Calculations on Hf$_6$VSb$_2$ (#189) with r2SCAN yield a calculated band gap of 0.00 eV. With AK13, we obtain for NaYIn$_2$I$_6$ (#146) a calculated band gap of 3.02 eV. With evGW0@PBEsol, we obtain for TlPbCl$_3$ (#62) (at the lattice parameters of TlPbBr$_3$) (remark: doubtful: a control may not isolate what it is meant to, or may not be quite as described) a calculated band gap of 4.68 eV. With HSE06, we obtain for TaNbO$_5$ (#129) a calculated band gap of 4.19 eV. Calculations on scheelite-type CaMoO$_4$ (under an applied pressure of 2 GPa) with r2SCAN yield a calculated band gap of 3.76 eV. Measurements on CaMoO4 (tetragonal scheelite, I41/a) at ambient pressure find a band gap of 3.79 eV (powder, UV-vis diffuse reflectance). With evGW@r2SCAN, we obtain for Cs$_2$AgBiCl$_6$ double perovskite (#225) ((001)-plane biaxial strain: -2.25%, cell clamped out of plane) a calculated band gap of 3.79 eV. In the lab, unstrained Cs2AgBiCl6 (cubic double perovskite, Fm-3m) shows a band gap of 2.77 eV (powder, optical absorption). With PBEsol, we obtain for BaSnZrTiO$_6$ (#99) a calculated band gap of 1.21 eV. Calculations on tetragonal SrZrO$_3$ (#140) (under an applied pressure of 6 GPa) with TASK yield a calculated band gap of 5.04 eV. With N12-SX, we obtain for In$_5$GaSe$_6$ (#8) ((001)-plane biaxial strain: +1%) a calculated band gap of 1.10 eV. With MS-PBEl, we obtain for Mg4CeNdSi4 (I4/mmm) a calculated band gap of 0.00 eV. Calculations on Mg$_2$GaSbN$_4$ (#26) with M08-SO yield a calculated band gap of 4.59 eV. With PBEsol, we obtain for RbAlSe$_2$O$_8$ (#164) (under an applied pressure of 4 GPa) a calculated band gap of 3.10 eV. With GW (G0W0 from HSE06), we obtain for MgBeZn$_4$S$_6$ (#8) a calculated band gap of 4.52 eV. Calculations on MgVN$_2$ (#166) (ferromagnetically ordered) with HSE06 (remark: doubtful) yield a calculated band gap of 0.60 eV. Calculations on LiLuCl$_4$ (#88) with SCAN yield a calculated band gap of 5.22 eV. Calculations on RbKBrI (#123) ((110)-plane biaxial strain: +1.6%, cell clamped out of plane) with PBE0@PBE yield a calculated band gap of 5.81 eV. With HSE06, we obtain for SC16 GaAs (Pa-3) (+1.6% biaxial strain in the (001) plane) a calculated band gap of 0.00 eV. In experiments on unstrained GaAs (sphalerite, F-43m), the band gap is 1.42 eV (298 K). Calculations on MnAgIn2Te4 (I-42m) (+1.5% biaxial strain in the (001) plane) with HSE06 yield a calculated band gap of 0.00 eV. Calculations on CaSc$_2$O$_4$ (#62) with LDA yield a calculated band gap of 3.32 eV. With PBEsol+DMFT, we obtain for MoCu3S4 (P-43m) (on the lattice of MoCu3Se4) a calculated band gap of 0.00 eV. With HSE06, we obtain for Mg$_3$Sc$_4$Al (#123) a calculated band gap of 0.00 eV. Calculations on YCo$_2$B$_2$ (#70) with v2-sregTM yield a calculated band gap of 0.00 eV. Calculations on FeNi$_9$Zn$_2$ (#123) ((001)-plane biaxial strain: -1%) with GAM yield a calculated band gap of 0.00 eV. With r2SCAN, we obtain for Nd$_2$Rh$_2$Al (#71) (under an applied pressure of 5 GPa) a calculated band gap of 0.00 eV. With PBEsol, we obtain for A15 Mo$_3$Al (#223) ([111] axis strained uniaxially by +2%) a calculated band gap of 0.00 eV. Experimentally, unstrained Mo3Al (Pm-3n) has a band gap of 0 eV (a metal, no gap). Calculations on Al$_3$InS$_4$F$_4$ (#156) with HSE06+D3 yield a calculated band gap of 4.68 eV. With revPBE0, we obtain for BaP$_3$ (#14) a calculated band gap of 2.85 eV. With HSE06, we obtain for Zn$_2$BiI (#123) a calculated band gap of 0.00 eV. Calculations on NpPd$_2$Si$_2$ (#139) ((110)-plane biaxial strain: +3.6%, cell clamped out of plane) with PBEsol+SOC (remark: not the ground state) yield a calculated band gap of 0.00 eV. With HSE06, we obtain for HfZr$_2$PdNi$_3$As$_4$ (#6) a calculated band gap of 0.00 eV. With TPSS, we obtain for SrAg$_2$SiS$_3$Se (#1) a calculated band gap of 0.72 eV. With B1WC, we obtain for Mg$_2$OS (#59) a calculated band gap of 4.33 eV.